First-principles data

DFT (LDA) predicts that TiCl2 [Fmm2] (-0.5% biaxial strain in the (010) plane) (remark: doubtful) has an electron effective mass of 0.90 m_0.
DFT (PBEsol) predicts that MoCu3RuNi3 [Aem2] has a near-Fermi-level density of states (DOS, window half-width ≈ 0.4 eV) of 1.037 states/eV per atom and a relative energy vs. Pmm2 ordering of -45.71 meV per atom.
DFT (r2SCAN) predicts that SiC [Cm] has a density of 2.946 g cm⁻³, an average distance from each atom to its closest neighbor of 1.773 Å, a unit-cell parameter a of 9.015 Å, a unit cell dimension b of 3.021 Å, a lattice constant c of 9.975 Å and a β (conventional cell) of 93.20 °. Experimentally, SiC (phase not stated) has a density of 3.21 g/cm³ (platelets).
DFT (PBEsol) predicts that the vanadium molybdenum fluoride VMoF6 [P4/mmm] (P4/mmm order with 67% unlike pairs) (remark: doubtful) has a near-Fermi-level density of states (DOS, window half-width ≈ 0.4 eV) of 0.434 states/eV per atom, a degree of spin polarisation around EF of 95.60 %, a maximum local spin moment of 2.231 μB and a relative energy vs. Fm-3m ordering of 10.90 meV per atom.
DFT (PBEsol) predicts that intermetallic Mn8V3CrIr4 [Pm-3m] (remark: doubtful) has an average volume per atom of 13 Å³/atom.
vdW-DF3-opt1 predicts that the indium scandium nitride InSc3N4 [R3m] has a calculated bandgap of 1.7 eV.
PET-MAD-S 1.6+D3(BJ) (machine-learned potential) predicts that In5Ga3Se7S [P3m1] (at 2 GPa) has an average volume per atom of 26 Å³/atom.
DFT (PBEsol) predicts that the niobium molybdenum germanide Nb2MoGe2 [P4/mbm] (remark: without LO-TO splitting) has a highest-frequency Γ mode without LO–TO splitting of 303 cm⁻¹.
PET-OMAD-S (machine-learned potential) gives Pd5GeP [P4/mmm] (on the lattice of Pd5SnP) a c44 of 41.56 GPa, a Hill-averaged Poisson ratio of 0.360, a polycrystalline longitudinal sound velocity of 4.470 km/s, a polycrystalline transverse sound velocity of 2.093 km/s and an elastic-constant Debye temperature TD of 282.8 K.
DFT (r2SCAN) predicts that Hf3Co4Al [R-3m] has a polycrystalline transverse sound velocity of 2.911 km/s and an elastic-constant Debye temperature TD of 392.3 K.
r2SCAN+SOC gives Ce2Ag2O2TeS [Imma] a near-Fermi-level density of states (DOS, window half-width ≈ 0.4 eV) of 0.830 states/eV per atom, a maximum local spin moment of 0.897 μB and a largest orbital moment magnitude on any atom of 0.130 μB.
DSH gives the copper nitride CuN3 [I4_1/amd] (at 8 GPa) a calculated smallest direct gap of 2.421 eV. Measurements on CuN3 (I41/a) at ambient pressure find a band gap of 4.17 eV.
r2SCAN+D3(BJ) predicts that 4Hc-TaSe2 (-0.5% biaxial strain in the (0001) plane) has a unit-cell parameter a of 3.433 Å, a lattice constant c of 25.71 Å, a density of 8.578 g cm⁻³, an average distance from each atom to its closest neighbor of 2.589 Å, a minimum distance from Ta to its nearest neighbors of 2.587 Å and a first-shell Ta bond distance (max.) of 2.592 Å. Experimentally, unstrained TaSe2 (2H, P63/mmc) has a density of 8.66 g/cm³. Experimentally, unstrained TaSe2 (4Hc, P63mc) has a = 3.436, c = 25.532 Å.
r2SCAN+rVV10 predicts that the nickel nitride Ni3N [P6_322] (+3% biaxial strain in the (10-10) plane, other dimensions held) has a calculated bandgap of 0.0 eV.
rVV10 gives C8H6N2O2Se4 [P-1] (-0.8% biaxial strain in the (100) plane) an average volume per atom of 13 Å³/atom.
DFT (LDA) gives the francium sodium lithium sulfide Fr2NaLiS2 [P-4m2] a calculated smallest direct gap of 2.141 eV.
GW (G0W0@r2SCAN) predicts that the magnesium lead zinc sulfide Mg3PbZn2S6 [P1] (on the lattice of Mg3HgZn2S6) has a calculated bandgap of 2.8 eV.
r2SCAN-L predicts that SnPbGe3Si [Cm] (Cm order with 57% unlike pairs) has a near-Fermi-level density of states (DOS, window half-width ≈ 0.4 eV) of 0.070 states/eV per atom.
DFT (r2SCAN) predicts that the gallium indium aluminum nitride GaIn3AlN5 [Imm2] has an electron effective mass of 0.10 m_0.
rMS-RPBEl predicts that the barium gold lead arsenide Ba2Au3Pb4As [P-4m2] has an average volume per atom of 29 Å³/atom.
DFT (PBEsol) gives intermetallic Fe3Pd4 [C2/m] a near-Fermi-level density of states (DOS, window half-width ≈ 0.2 eV) of 0.860 states/eV per atom, a degree of spin polarisation around EF of -65.13 %, a Voigt–Reuss–Hill shear modulus of 53.18 GPa, an E_Hill of 146.1 GPa, a maximum local spin moment of 2.953 μB and a Hill-averaged Poisson ratio of 0.373.
rVV10 predicts that Hf3Pd4Si4 [Immm] (on the lattice of Nb3Pd4Si4) (remark: doubtful: the average over energy may be far from the value at the Fermi level itself, and can even change the other way) has a near-Fermi-level density of states (DOS, window half-width ≈ 0.4 eV) of 0.337 states/eV per atom.
DFT (PBEsol) gives Ag2HgSnS2Se2 [P1] (P1 order with 50% unlike pairs) an average volume per atom of 26 Å³/atom.
spline MEAM (force field) gives Mo [Im-3m] (+2.4% uniaxial strain along [001]) an average volume per atom of 16 Å³/atom. Experimentally, unstrained Mo (Im-3m) has a volume of 15.59 Å³/atom (diffraction).
DFT (PBEsol) predicts that the copper tin zinc oxide CuSnZn2O4 [P2/m] has an average volume per atom of 13 Å³/atom.
PBEsol+D3(BJ) gives Hg4SSe3 [Pmm2] (remark: doubtful: it includes the strain energy of another functional's geometry) a formation enthalpy of -0.1 eV atom⁻¹.
DFT (PBEsol) predicts that intermetallic CoNi4Cu3 [P2/m] (+1% biaxial strain in the (001) plane) has a near-Fermi-level density of states (DOS, window half-width ≈ 0.2 eV) of 1.138 states/eV per atom, a degree of spin polarisation around EF of -60.46 %, a maximum local spin moment of 1.752 μB, an E(ε) − E(0) of 2.616 meV per atom and an average in-plane stress (σxx + σyy)/2 (tensile > 0) of 3.891 GPa.
DFT (PBEsol) predicts that C4H10Cl2N6O4Zn [P21/c] (at 4 GPa) has an average volume per atom of 9 Å³/atom. Experimentally, C4H10Cl2N6O4Zn (P21/c) at ambient pressure has a volume of 10.23 Å³/atom (diffraction).
hybrid DFT (HSE06) gives normal spinel MgAl2O4 (+0.75% uniaxial strain along [111]) a calculated smallest direct gap of 7.144 eV, an optical transition energy (median) of 15.05 eV, an E(ε) − E(0) of 0.561 meV per atom and a tension-positive uniaxial stress of 2.776 GPa.
M05-2X predicts that NdCN2F [Cmcm] has a total magnetic moment per atom of 0.6 μB/atom.
DFT (PBEsol) predicts that epsilon-CoSi (+2% uniaxial strain along [111]) has an average volume per atom of 11 Å³/atom.
SevenNet-0 (machine-learned potential) gives intermetallic ScAuGa [P-62m] a wavenumber of the lowest-lying optical phonon at the Brillouin zone centre (negative if imaginary) of 54.90 cm⁻¹.